Computed values

Al2PSb (#156), (11-20) face, slab thickness = 8.2 Å by HSE06@PBE → calculated band gap 1.83 eV
HfZr3O8 (Pmm2), V substituting for Zr (site 2 of 2), 1 in 12 by r2SCAN (remark: doubtful: it includes the strain energy of another functional's geometry) → substitution energy 3.83 eV
NbWAl10 (#149) by r2SCAN (remark: doubtful) → density of states within about 0.4 eV of the Fermi level 0.265 states/eV per atom
Li2ClBr (#123), (1 1 0) face, slab thickness = 16.0 Å by PBE → mean distance to the nearest neighbour 2.575 Å, distance between the film's outermost nuclei 13.79 Å, shortest distance between two atoms 2.424 Å
B1 magnesium selenide, Mg_i[0] center, 32-atom supercell by r2SCAN (remark: doubtful: the moment doesn't fit the electron count, so bands are partly filled on this k-mesh) → net spin moment of the cell 0.889 μB, largest spin moment on one atom 0.027 μB
HfTiZr2O8 (#111), V_O[0] center (4-fold site), relative to the pure elements, supercell of 24 atoms by PBE → formation energy 5.55 eV
Sn3GeO8 (C2/m), In substituting for Sn (site 1 of 2), 1 in 12 by r2SCAN → lattice constant a 9.332 Å, lattice constant b 6.255 Å, lattice constant c 4.704 Å, mean distance from the doped site to its 6 nearest neighbours 2.129 Å, change in volume per atom 0.794 %
RhPt2 (P-3m1), Pd substituting for Rh, under +1.5% of biaxial strain in the (0001) plane ({111} on the underlying cubic axes), 25% Pd by LDA → density of states within about 0.4 eV of the Fermi level 1.555 states/eV per atom
InAlN2 (#156), Al_In[0] center, 36-atom supercell by HSE06@PBE → calculated widest gap near the Fermi level 2.106 eV, calculated gap between filled and empty levels 2.106 eV [experiment: Al0.5In0.5N (alloy, wurtzite, P63mc): optical gap 2.56 eV (film, sputtered on sapphire, degenerate n-type 10^20-10^21 cm-3, Burstein-Moss shifted)]
c-boron arsenide by LDA → shear modulus (Hill average) 135.4 GPa, Young's modulus (Hill average) 308.9 GPa, elastic constant C11 288.9 GPa, elastic constant C12 70.79 GPa, elastic constant C44 156.4 GPa, Poisson's ratio (Hill average) 0.141 [experiment: shear modulus 128 GPa (zinc blende, single crystal, from measured elastic constants), Young's modulus 388 GPa (cubic, single crystal), C11 285 GPa (zinc blende, single crystal, surface acoustic waves and picosecond ultrasonics), C12 76 GPa (single crystal, 295 K, picosecond interferometry), C44 149 GPa (zinc blende, single crystal, 300 K, picosecond ultrasonics with literature bulk modulus), Poisson's ratio 0.22 (cubic)]
hexagonal molybdenum ditelluride, Mo_Te[0] center, 24-atom supercell at -2% equibiaxial strain parallel to (0001), Te-rich growth conditions by rev-vdW-DF2 (remark: doubtful) → formation energy 4.76 eV
hexagonal cadmium telluride, (10-10) face, slab thickness = 12.1 Å by PBE0@PBE → calculated smallest direct gap 2.521 eV [experiment: CdTe (wurtzite, P63mc): band gap 1.53 eV (nanostructure, micro-photoluminescence)]
monoclinic hafnium oxide, (0 0 1) face, slab thickness = 10.4 Å by HSEsol (remark: doubtful: the cells may differ in a second way, such as a distortion that only some of them made, so their differences needn't come from the stated change) → electron affinity 3.02 eV [experiment: HfO2 (phase not stated): electron affinity 2.5 eV]
GeSnPCl (#160), (11-20) face, slab thickness = 5.9 Å by PBE → ionization potential 4.77 eV
layered LiMoO2 (R-3m), (11-20) surface, 6.9 Å film by PBE (remark: doubtful: it includes the strain energy of another functional's geometry) → surface energy 1.55 J/m2
Sb4SeTe5, two-dimensional (2D) nanosheet by PBEsol+D3(BJ) → electron affinity 4.37 eV
MgAg3 (#139), (1 0 0) face, slab thickness = 4.1 Å by PW91 (remark: doubtful: it includes the strain energy of another functional's geometry) → surface energy 0.87 J/m2
GaAl2P3 (#156), (11-20) face, slab thickness = 5.8 Å by PBEsol → mean distance to the nearest neighbour 2.339 Å, distance between the film's outermost nuclei 4.263 Å, shortest distance between two atoms 2.317 Å
PtPdGe2 (#11), (0 1 0) face, slab thickness = 7.3 Å by PBE → work function 4.61 eV
full-Heusler LiPd2Ge by r2SCAN → density of states within about 0.2 eV of the Fermi level 0.422 states/eV per atom, mean Fermi velocity 7.630 10⁵ m/s
1T-TiSSe, two-dimensional (2D) nanosheet, 1-layer-thick film by rev-vdW-DF2 → work function 5.63 eV
WC-type niobium nitride, V_Nb[0] center, nitrogen-rich, 36 atoms/cell by MACE-MPA-0 (machine-learned potential) → formation energy 0.30 eV
InGa2PAs2 (#44), (1 0 0) face, slab thickness = 4.1 Å by PET-OMAD-S (machine-learned potential) → surface energy 0.56 J/m2
Pb5SeTe4 (R-3m) by PBE (remark: doubtful) → hole mass (harmonic mean over directions) 0.105 m_e